Task: estimate the MACE-MPA-0+D3(BJ) (machine-learned potential) result for ZnPdY₂O₆ (R-3).
Answer: volume 11.8 Å³ per atom

Task: estimate the r²SCAN result for Mg₂CdOTe₂ (C222).
Answer: density 5.219 g/cm³, mean distance to the nearest neighbour 2.504 Å, lattice constant a 4.709 Å, lattice constant b 6.265 Å, lattice constant c 9.324 Å and mean distance from the O site to its 4 nearest neighbours 2.210 Å

Q: What does r2SCAN+SOC give for Pt₆HfSi₄ (P-6m2)?
A: The density of states within about 0.4 eV of the Fermi level is 0.274 states/eV per atom.

Task: estimate the GGA-PBEsol result for AgLaRb₂I₆ (P-3m1).
Answer: hole mass (harmonic mean over directions) 0.998 m_e

Task: estimate the HSE result for BaCa2SeO6 (R-3) (+2% biaxial strain in the (0001) plane, other dimensions held) (remark: without LO-TO splitting).
Answer: highest zone-center phonon frequency 683 cm⁻¹

Task: estimate the GGA-PBEsol result for calcium trisulfide (Aea2).
Answer: formation energy -1.04 eV per atom

Task: estimate the HISS result for Al₃Zr₂Hf₂ (P6/mmm).
Answer: volume 19.5 Å³ per atom

Q: What does PET-OMAD-S (machine-learned potential) give for Zr2VB4 (Immm)?
A: The volume is 10.8 Å³ per atom.

Q: What does MS-PBEl give for K2AlGaSe4 (I-4)?
A: The volume is 30.3 Å³ per atom.

Q: What does GGA-PBEsol give for Au₂Cs₃Br (Immm) (at 4 GPa)?
A: The volume is 34.4 Å³ per atom.

Q: What does B1WC give for BiCa₃Ba₃Sb₂H₃ (R32)?
A: The theoretical band gap is 1.45 eV.

Q: What does evGW0@r2SCAN give for CdZn₃Sr₂O₆ (C2)?
A: The theoretical band gap is 2.61 eV.

Q: What does optB88-vdW give for rock-salt scandium mononitride (Fm-3m)?
A: The volume is 11.4 Å³ per atom.
Measurements on it find a volume of 10.94 Å³/atom (diffraction).

Q: What does B1WC give for copper indium oxide (Pna2₁)?
A: The theoretical smallest direct gap is 1.074 eV.

Task: estimate the PBEsol on HSE06 bands + spin-orbit coupling result for germanium(IV) sulfide (I-42d) (-1.2% [110] uniaxial strain).
Answer: electron mobility at 300 K (mean over directions) 17.48 cm²/(V s), electron mobility at 300 K (along the stress) 14.57 cm²/(V s), electron mobility at 300 K (across the stress, on average) 18.93 cm²/(V s), hole mobility at 300 K (mean over directions) 28.83 cm²/(V s), hole mobility at 300 K (along the stress) 24.92 cm²/(V s) and hole mobility at 300 K (across the stress, on average) 30.78 cm²/(V s)

Q: What does r2SCAN+rVV10 give for Ti₄Se₇S (Cm)?
A: The mean distance from the Ti site to its 6 nearest neighbours is 2.533 Å.

Q: What does DFT-LDA give for C2S (P2₁/m) (remark: doubtful)?
A: The hole mass (harmonic mean over directions) is 2.708 m_e, the shear modulus (Hill average) is 39.47 GPa, the Young's modulus (Hill average) is 107.3 GPa, the energy relative to the Pnma structure is 26.90 meV/atom and the Poisson's ratio (Hill average) is 0.359.
In experiments on Ca2SiO4 (phase not stated), the Young's modulus is 140 GPa.

Q: What does GGA-PBEsol give for MgMn2Zn4O7 (R3m) (remark: not the ground state)?
A: The formation energy is -1.54 eV per atom.

Task: estimate the r²SCAN result for PtSc₃Y₃Si₂ (P-62m).
Answer: theoretical band gap 0.00 eV

Task: estimate the r²SCAN result for cobalt disilicide (I4/mcm).
Answer: density 5.389 g/cm³, mean distance to the nearest neighbour 2.372 Å, lattice constant a 5.434 Å, lattice constant c 4.805 Å and mean distance from the Si site to its 5 nearest neighbours 2.385 Å
Measurements on CoSi2 (CaF2 type, Fm-3m) find a density of 4.92 g/cm³.

Task: estimate the SevenNet-l3i5 (machine-learned potential) result for Hf2GeN (P63/mmc) (+2.4% biaxial strain in the (0001) plane).
Answer: lowest optical phonon at the zone centre (negative if imaginary) 51.89 cm⁻¹

Q: What does r²SCAN give for Zn₂CdMgBa₂Se₆ (C2/m) ((010) in-plane biaxial strain of +1.6%)?
A: The energy relative to the unstrained cell is 2.582 meV/atom and the mean in-plane stress, positive in tension is 0.969 GPa.

Q: What does DFT-LDA give for CuIrW₂ (I4/mmm)?
A: The formation energy is 0.13 eV per atom.

Q: What does HSE give for InYSc₆O₁₂ (R-3) (in the Sc₆YGaO₁₂ lattice)?
A: The lowest optical phonon at the zone centre (negative if imaginary) is 110.6 cm⁻¹.

Q: What does DFT-LDA give for SrCuSn (P63/mmc)?
A: The volume is 25.4 Å³ per atom.

Task: estimate the WC result for SnPbMgSe₃ (P3m1) (remark: doubtful: the gap is so narrow that the bands may be crossed or inverted).
Answer: theoretical smallest direct gap 0.118 eV

Task: estimate the OFR2 result for V₂TiC₂ (R-3m).
Answer: volume 10.5 Å³ per atom

Q: What does mBJ give for NbTaNa₂O₆ (Imm2)?
A: The theoretical smallest direct gap is 3.327 eV.

Task: estimate the optB86b-vdW result for SnHgAg₂S₄ (I-42m).
Answer: volume 24.7 Å³ per atom

Q: What does GGA-PBEsol give for ZrSc₄ (I4/m)?
A: The bulk modulus is 62 GPa.

Q: What does DFT-LDA give for L10 RhMn?
A: The net magnetic moment is 1.95 μB per atom.

Task: estimate the r²SCAN result for NiIrV (P6₃/mmc).
Answer: formation energy -0.36 eV per atom